Simulation summary

- ordered Hf0.5Zr0.5O2 (Pc): revPBE calculated band gap 3.8 eV
- LaScAl2O6 (R32): GW (G0W0@PBE) calculated band gap 6.0 eV
- In4P3Sb (R3m): DFT (PBEsol) calculated band gap 0.0 eV
- Zr4Al2CO (P-31m): optB88-vdW calculated band gap 0.0 eV
- Rb4ZnHgCl8 (Pm): HSE06@PBE calculated band gap 4.4 eV
- ZrSnSe4 (P-3m1): PBE0 calculated band gap 1.6 eV
- Mg5HgO6 (C2/m): DFT (PBE) calculated band gap 1.2 eV
- SnSiN2O (Cc): HSE06+D3(BJ)-ATM calculated band gap 3.8 eV
- Ge3Si5 (R3m): DFT (PBEsol) calculated band gap 0.4 eV
- CuPt-ordered Ga2PAs (R3m), +1.5% biaxial strain in the (0001) plane: HSE06@PBE calculated band gap 1.3 eV [measured: unstrained GaP0.5As0.5 (alloy, F-43m): band gap = 2.05 eV]
- PbGeSSe (R3m): GW (G0W0@PBE) calculated band gap 0.2 eV
- ZnAlPS (R3m): DFT (r2SCAN) calculated band gap 2.5 eV
- rutile-type SiO2, at 2.5 GPa: HSE06@PBE calculated band gap 7.7 eV [measured: SiO2 (P42/mnm) at ambient pressure: optical gap = 8.75 eV (single crystal, 290 K, optical absorption threshold)]
- ordered SnS0.5Se1.5 (P3m1): HSE06@PBE calculated band gap 1.1 eV
- CdSnO2 (P4mm), on the lattice of MgSnO2: HSE06@PBE calculated band gap 1.0 eV
- HfSiC2 (P63mc), -0.8% biaxial strain in the (0001) plane: hybrid DFT (HSE06) calculated band gap 1.5 eV
- CoIr2Si6 (P-3m1), -1% uniaxial strain along [1-100]: vdW-DF calculated band gap 0.0 eV
- PdNi (R-3m), +1% biaxial strain in the (0001) plane: WC calculated band gap 0.0 eV
- TaSbO5 (Pmmm): hybrid DFT (HSE06) calculated band gap 2.1 eV
- ZrSSe, 2D slab, +1.5% biaxial strain in its plane: PBEsol+SOC calculated band gap 0.8 eV
- alpha-LiGaO2: DFT (PBEsol) calculated band gap 4.0 eV [measured: LiGaO2 (Pna21): band gap = 5.6 eV (powder, optical band gap)]
- monoclinic HfO2, -0.75% biaxial strain in the (001) plane: DFT (r2SCAN) calculated band gap 4.6 eV [measured: unstrained HfO2 (monoclinic, P21/c): band gap = 6.0 eV (approximate)]
- CdSn3O4 (P4mm): hybrid DFT (HSE06) calculated band gap 1.0 eV
- Hf2S2SeTe (P3m1): rSCAN calculated band gap 0.0 eV
- ReVS4 (P-6m2): DFT (PBE) calculated band gap 0.0 eV
- InGaAlP3 (P3m1), +3% biaxial strain in the (0001) plane: revPBE calculated band gap 1.0 eV
- MnCl2 (C2/m): hybrid DFT (HSE06) calculated band gap 4.9 eV
- PtSeTe (P3m1), +2% uniaxial strain along [1-100]: r2SCAN+D3(BJ) calculated band gap 0.0 eV
- BiMn2SbO6 (R3), spins ferromagnetic: PBEsol+U calculated band gap 0.0 eV
- ZrSnO4 (Cmmm), on the lattice of GeSnO4: DFT (PBE) calculated band gap 2.9 eV
- SnGe3 (P-6m2), +2% biaxial strain in the (0001) plane: r2SCAN+D3(BJ) calculated band gap 0.0 eV
- Sb2S3 (R-3m): PBEsol+D3(BJ) calculated band gap 0.0 eV [measured: Sb2S3 (Pnma): band gap = 1.62 eV]